DFT results

## Pd₂TeS₃ [Pc]
PBEsol results
volume: 20 Å³ per atom

## Ga₆AsP₂Sb₃ [P31m]
MACE-MPA-0 (machine-learned potential) results
volume: 26 Å³ per atom

## aluminum gallium phosphide (Al₃GaP₄) [P6₃mc]
PBE results
volume: 21 Å³ per atom

## diamond-cubic germanium [Fd3̄m]
LDA results
volume: 22 Å³ per atom
experimental value: volume 22.63 Å³/atom (298 K, diffraction)

## hafnium zirconium nitride (Hf₃ZrN₄) [Pm3̄m]
PET-OMAD-S (machine-learned potential) results
volume: 11 Å³ per atom

## niobium tungsten silicide (NbWSi₄) [Cmmm]
PET-OMat-S (machine-learned potential) results
volume: 14 Å³ per atom

## InAlSb2 [P3m1]
PBEsol results
volume: 32 Å³ per atom

## Ti₂Ca₂O₅S [Amm2]
PBE+U results
volume: 14 Å³ per atom